Calculated properties

PBEsol predicts that BaSr2CaS4 (space group P2/m) has a mean electronic relative permittivity of 5.008 and a long-wavelength refractive index (mean over directions) of 2.238. PBEsol predicts that AgIrS₂ (space group No. 164) (in the unit cell of NaIrS₂) (remark: doubtful) has a mean electronic relative permittivity of 21.36 and a long-wavelength refractive index (mean over directions) of 4.622. PBEsol predicts that SrCa₂Se₃ (space group No. 71) has a mean electronic relative permittivity of 5.693 and a long-wavelength refractive index (mean over directions) of 2.386. PBEsol predicts that CsTlCuAgBr₃Cl (space group No. 1) has a mean electronic relative permittivity of 3.917 and a long-wavelength refractive index (mean over directions) of 1.979. PBEsol predicts that Ca₈N₂Sb₂TeSe (space group No. 38) (remark: doubtful) has a mean electronic relative permittivity of 8.351 and a long-wavelength refractive index (mean over directions) of 2.890. LDA predicts that RbCaH2F (space group P4/mmm) (-0.8% uniaxial strain along [100]) has a mean electronic relative permittivity of 2.932 and a long-wavelength refractive index (mean over directions) of 1.712. PBEsol predicts that Mg₂TeSe (space group No. 123) (remark: doubtful) has a mean electronic relative permittivity of 7.816 and a long-wavelength refractive index (mean over directions) of 2.796. PBEsol predicts that Na₄AuI₂Cl (space group No. 10) has a mean electronic relative permittivity of 3.906 and a long-wavelength refractive index (mean over directions) of 1.976. PBEsol predicts that RbTaSCl₄ (space group No. 5) has a mean electronic relative permittivity of 3.784 and a long-wavelength refractive index (mean over directions) of 1.945. r2SCAN predicts that Na₂ClI (space group No. 122) has a mean electronic relative permittivity of 2.348, a long-wavelength refractive index (mean over directions) of 1.532 and a birefringence (extraordinary less ordinary index) of 0.002. r2SCAN predicts that In₂GaAlSe₄ (space group No. 5) (+4.5% (001) biaxial strain, out-of-plane dimension fixed) has a mean electronic relative permittivity of 7.580 and a long-wavelength refractive index (mean over directions) of 2.753. Measurements on InGa4N5 (alloy, P63mc) find a thermal conductivity of 4.7 W/(m K) (film, doped, 125 nm, along c, 295 K, time-domain thermoreflectance). PBEsol predicts that InGa4N5 (space group I-4) (remark: doubtful) has a mean electronic relative permittivity of 6.626, a mean lattice thermal conductivity at 300 K of 78.90 W/(m K), a lattice thermal conductivity across the c axis at 300 K of 79.39 W/(m K), a lattice thermal conductivity along the c axis at 300 K of 77.94 W/(m K), a mean lattice thermal conductivity at 300 K with a single isotope of each element of 87.87 W/(m K) and a long-wavelength refractive index (mean over directions) of 2.574. PBEsol predicts that Sr₄Sb₂O (space group No. 107) (+2.4% equibiaxial strain in (001)) (remark: doubtful: two programs disagree under PBEsol) has a mean electronic relative permittivity of 8.642 and a long-wavelength refractive index (mean over directions) of 2.940. PBEsol predicts that Na₂HgBrCl₃ (space group No. 38) has a mean electronic relative permittivity of 3.283 and a long-wavelength refractive index (mean over directions) of 1.812. PBEsol gives HfPd2O6 (space group P-31m) (remark: doubtful) a mean electronic relative permittivity of 10.04 and a long-wavelength refractive index (mean over directions) of 3.168. PBEsol predicts that CaGaAlSe₂S₂ (space group No. 4) (-0.8% equibiaxial strain in (010)) (remark: doubtful) has a mean electronic relative permittivity of 5.762 and a long-wavelength refractive index (mean over directions) of 2.400. EV93 gives magnesium telluride (MgTe) (space group No. 8) a mean electronic relative permittivity of 5.074 and a long-wavelength refractive index (mean over directions) of 2.253. PBEsol gives KSePS (space group Cc) a mean electronic relative permittivity of 5.154 and a long-wavelength refractive index (mean over directions) of 2.270. In the lab, CsCl (B2, Pm-3m) shows a refractive index of 1.6398 (at 589 nm). In the lab, CsCl (phase not stated) shows an electronic permittivity of 2.6 (from n squared). r2SCAN+D4 gives cesium chloride (CsCl) (space group No. 194) a mean electronic relative permittivity of 2.351, a long-wavelength refractive index (mean over directions) of 1.533 and a birefringence (extraordinary less ordinary index) of 0.025. r2SCAN predicts that MgZn₃Ge₂O₈ (space group No. 8) has a mean electronic relative permittivity of 4.102 and a long-wavelength refractive index (mean over directions) of 2.025. PBEsol gives Ga4Te3Se3 (space group P1) (at 8 GPa) (remark: doubtful) a mean electronic relative permittivity of 13.37 and a long-wavelength refractive index (mean over directions) of 3.656. PBEsol gives NaLiMgTe₂ (space group No. 119) a mean electronic relative permittivity of 5.775 and a long-wavelength refractive index (mean over directions) of 2.403. AK13 predicts that MgInGaHfO6 (space group R3) has a mean electronic relative permittivity of 3.761, a long-wavelength refractive index (mean over directions) of 1.939 and a birefringence (extraordinary less ordinary index) of -0.044. r2SCAN gives MgCdSeS (space group No. 1) a mean electronic relative permittivity of 5.165 and a long-wavelength refractive index (mean over directions) of 2.273. EV93 gives Ag₂Ga₂S₃Te (space group No. 5) a mean electronic relative permittivity of 6.928 and a long-wavelength refractive index (mean over directions) of 2.632. SOGGA11 gives LiTaN₂ (space group No. 122) (in the unit cell of LiVN₂) a mean electronic relative permittivity of 6.604, a long-wavelength refractive index (mean over directions) of 2.570 and a birefringence (extraordinary less ordinary index) of 0.147. PBEsol gives BeAg₂TiS₄ (space group No. 121) (remark: doubtful) a mean electronic relative permittivity of 9.103 and a long-wavelength refractive index (mean over directions) of 3.017. r2SCAN gives Al₂SiGeP₂ (space group No. 8) (remark: doubtful) a mean electronic relative permittivity of 9.354 and a long-wavelength refractive index (mean over directions) of 3.058. r2SCAN+D4 gives SrCu2O2 (space group I41/amd) (remark: doubtful: the differences between the cells may be largely numerical noise or rounding) a mean electronic relative permittivity of 5.588. PBEsol predicts that Rb₂Na₃LiH₆ (space group No. 5) has a mean electronic relative permittivity of 3.182 and a long-wavelength refractive index (mean over directions) of 1.784. r2SCAN predicts that potassium tricyanomethanide (KC₄N₃) (space group No. 2) has a mean electronic relative permittivity of 2.321 and a long-wavelength refractive index (mean over directions) of 1.524. AM05 predicts that pyrite-type GeN₂ (space group No. 205) (at 15 GPa) has a mean electronic relative permittivity of 6.735, a long-wavelength refractive index (mean over directions) of 2.595 and a birefringence (extraordinary less ordinary index) of 0.000.